First-principles data

According to r2SCAN+D4, AgBiSeBr2 in No. 63 has a highest Γ-point phonon frequency without LO–TO splitting of 218 1/cm.
At the r2SCAN meta-GGA level, Rb2Sr(TeO3)2 in No. 148 shows a highest Γ-point phonon frequency without LO–TO splitting of 759 1/cm, a position of the strongest IR band of 706 1/cm, a ratio of strongest-line to total infrared intensity (I_max/I_tot) of 61 %, a band strength A of the most intense infrared absorption of 2426 km/mol per formula unit and a ΣI_IR/V (all modes) of 17.75 km/mol per Å³.
At the r2SCAN meta-GGA level, K3Na3(NO2)Br5 in P1 shows a highest Γ-point phonon frequency without LO–TO splitting of 1357 1/cm, a position of the strongest IR band of 1298 1/cm, a ratio of strongest-line to total infrared intensity (I_max/I_tot) of 47 %, a band strength A of the most intense infrared absorption of 1025 km/mol per formula unit and a ΣI_IR/V (all modes) of 5.85 km/mol per Å³.
According to r2SCAN meta-GGA, NaVWO6 in No. 8 has a highest Γ-point phonon frequency without LO–TO splitting of 1002 1/cm, a dominant Raman peak position (120–400 cm⁻¹ window) of 121 1/cm, a differential Raman cross-section per unit volume of the most intense peak between 120 and 400 cm⁻¹ of 198.1 10⁻⁹ per cm and steradian, a total Raman efficiency S_tot in the 120–400 cm⁻¹ window without LO lines of 1016.2 10⁻⁹ per cm and steradian and an integrated intensity of the strongest Raman peak between 120 and 400 cm⁻¹ relative to the whole spectrum of 11 %.
According to r2SCAN+rVV10, PtBr2 in No. 58 has a highest Γ-point phonon frequency without LO–TO splitting of 240 1/cm, a Raman shift of the most intense peak of 216 1/cm, a differential Raman cross-section per unit volume of the most intense peak above 50 cm⁻¹ of 4013.8 10⁻⁹ per cm and steradian, a differential Raman cross-section per unit volume summed over all non-LO lines above 50 cm⁻¹ of 7994.6 10⁻⁹ per cm and steradian and an integrated intensity of the strongest Raman peak relative to the total above 50 cm⁻¹ (LO modes excluded) of 50 %.
At the r2SCAN meta-GGA level, Cs3PdH3 in P4/mmm shows a highest Γ-point phonon frequency without LO–TO splitting of 1782 1/cm, a position of the strongest IR band of 734 1/cm, a ratio of strongest-line to total infrared intensity (I_max/I_tot) of 42 %, a band strength A of the most intense infrared absorption of 2546 km/mol per formula unit and a ΣI_IR/V (all modes) of 30.17 km/mol per Å³.
At the r2SCAN meta-GGA level, LiAlSi in F-43m shows a highest Γ-point phonon frequency without LO–TO splitting of 375 1/cm, a lowest optical phonon frequency of 355 1/cm and an RMS phonon frequency of 298 1/cm.
At the r2SCAN meta-GGA level, YPd2Zn3 in P6/mmm shows a highest Γ-point phonon frequency without LO–TO splitting of 249 1/cm, a lowest optical phonon frequency of 78 1/cm and a ν(Y) for oscillation in unison with its own images of 117 1/cm.
According to r2SCAN meta-GGA, YBi2O4Br in No. 123 has a highest Γ-point phonon frequency without LO–TO splitting of 543 1/cm, a Raman shift of the most intense peak of 58 1/cm, a differential Raman cross-section per unit volume of the most intense peak above 50 cm⁻¹ of 313.1 10⁻⁹ per cm and steradian, a differential Raman cross-section per unit volume summed over all non-LO lines above 50 cm⁻¹ of 887.0 10⁻⁹ per cm and steradian and an integrated intensity of the strongest Raman peak relative to the total above 50 cm⁻¹ (LO modes excluded) of 35 %.
At the r2SCAN meta-GGA level, rhombohedral LiNbO3 in No. 161 shows a highest Γ-point phonon frequency without LO–TO splitting of 889 1/cm, a differential Raman cross-section per unit volume of the most intense peak between 120 and 400 cm⁻¹ of 900.6 10⁻⁹ per cm and steradian, a total Raman efficiency S_tot in the 120–400 cm⁻¹ window without LO lines of 3466.2 10⁻⁹ per cm and steradian and an integrated intensity of the strongest Raman peak between 120 and 400 cm⁻¹ relative to the whole spectrum of 17 %. In experiments on LiNbO3 (R-3), the highest zone-centre phonon is 738 cm⁻¹ (powder, Raman scattering).
At the r2SCAN meta-GGA level, CsIn4SbAs in No. 119 shows a highest Γ-point phonon frequency without LO–TO splitting of 193 1/cm, a lowest optical phonon frequency of 17 1/cm and a ν(Cs) for oscillation in unison with its own images of 30 1/cm.
At the r2SCAN meta-GGA level, wolframite-type ScNbO4 in No. 13 shows a highest Γ-point phonon frequency without LO–TO splitting of 821 1/cm, a dominant Raman peak position (120–400 cm⁻¹ window) of 361 1/cm, a differential Raman cross-section per unit volume of the most intense peak between 120 and 400 cm⁻¹ of 188.5 10⁻⁹ per cm and steradian, a total Raman efficiency S_tot in the 120–400 cm⁻¹ window without LO lines of 679.2 10⁻⁹ per cm and steradian and an integrated intensity of the strongest Raman peak between 120 and 400 cm⁻¹ relative to the whole spectrum of 11 %.